Computed values

[LDA] Pb2SeTe, sheet: harmonic average of the effective mass of holes over crystal directions = 0.130 m0
[r2SCAN] BaSiO3 in R-3m: harmonic average of the effective mass of holes over crystal directions = 1.899 m0
[HLE16] Mg₃Zn₃Se₅Te in P3m1: harmonic average of the effective mass of holes over crystal directions = 0.493 m0
[PBEsol] AlGaSSe₂ in P1: harmonic average of the effective mass of holes over crystal directions = 0.418 m0, energy relative to the ordered Pmm2 structure = 1.004 meV atom⁻¹
[PBEsol] alpha-sodium monouranate: harmonic average of the effective mass of holes over crystal directions = 3.440 m0
[r2SCAN+rVV10] α-stannous selenide in Pnma, +2.25% [100]/[001] shear strain: harmonic average of the effective mass of holes over crystal directions = 0.308 m0, energy relative to the unstrained structure = 0.842 meV atom⁻¹, shearing stress = 0.438 GPa; vs experimental value: unstrained SnSe (Pnma): hole mass 0.35 m_e (photoemission)
[r2SCAN+rVV10] CuCoSnS₄ in Imma: harmonic average of the effective mass of holes over crystal directions = 2.032 m0
[PBEsol] RbLiWO₄ in P31c (remark: doubtful): harmonic average of the effective mass of holes over crystal directions = 3.534 m0
[rev-vdW-DF2] ordered Sn₀.₅Ge₀.₅S₀.₅Te₀.₅ in Pm, +1.5% strain applied along the [010] axis: harmonic average of the effective mass of holes over crystal directions = 0.216 m0, energy relative to the unstrained structure = 0.851 meV atom⁻¹, σ_uniaxial (tensile > 0) = 0.714 GPa
[r2SCAN] Cs₂InBiI₆ in R3, +2.25% [11̄00]/[0001] shear strain (remark: doubtful: the cells may differ in a second way, such as a distortion that only some of them made, so their differences needn't come from the stated change): harmonic average of the effective mass of holes over crystal directions = 0.069 m0
[BLYP+D3] ordered SrSe₀.₂₅Te₀.₇₅ in Cmmm, +2.4% strain applied along the [100] axis: harmonic average of the effective mass of holes over crystal directions = 0.393 m0
[HISS] C₄H₆N₄O₃S₂ in P1̄ (remark: doubtful): harmonic average of the effective mass of holes over crystal directions = 7.935 m0
[r2SCAN] Pb₃Be₂S₅ in I4/mmm: harmonic average of the effective mass of holes over crystal directions = 3.871 m0
[PBEsol] vacancy-ordered double perovskite cesium hexaiodoplatinate(IV), +1.5% equibiaxial strain in (111) (remark: doubtful): harmonic average of the effective mass of holes over crystal directions = 0.841 m0
[r2SCAN] La₄PtO₈ in Cmmm (remark: doubtful): harmonic average of the effective mass of holes over crystal directions = 9.212 m0
[TASK] RaSnF6 in R-3 (remark: doubtful): harmonic average of the effective mass of holes over crystal directions = 4.815 m0
[HSE06] KAlO2 in Pbca, -1.6% biaxial strain in the (001) plane (remark: doubtful): harmonic average of the effective mass of holes over crystal directions = 3.307 m0
[r2SCAN+D3(BJ)] Ne in Im-3m, +1% biaxial strain in the (001) plane (remark: doubtful: two programs disagree under rVV10): harmonic average of the effective mass of holes over crystal directions = 5.611 m0
[r2SCAN+D3(BJ)] C₂H₆Hg₂O₆Te₂ in C2/c, at 6 gigapascals: harmonic average of the effective mass of holes over crystal directions = 1.219 m0
[PBEsol] ordered Cs₂AgP₀.₅As₀.₅ in Amm2, -1.6% equibiaxial strain in (100): harmonic average of the effective mass of holes over crystal directions = 0.837 m0, energy relative to the unstrained structure = 2.180 meV atom⁻¹, average in-plane stress (tensile positive) = -0.625 GPa
[LDA] C32H26P2O4 in P-1 (remark: doubtful): harmonic average of the effective mass of holes over crystal directions = 8.791 m0
[LDA] 2H-molybdenum(IV) telluride in P6₃/mmc, -0.75% equibiaxial strain in (112̄0): harmonic average of the effective mass of holes over crystal directions = 1.529 m0, energy relative to the unstrained structure = 0.941 meV atom⁻¹, average in-plane stress (tensile positive) = -0.805 GPa
[rVV10] C₇H₅BrSe₂ in P2₁: harmonic average of the effective mass of holes over crystal directions = 1.714 m0
[r2SCAN] calcium pentafluoroaluminate in Immm (remark: doubtful): harmonic average of the effective mass of holes over crystal directions = 7.302 m0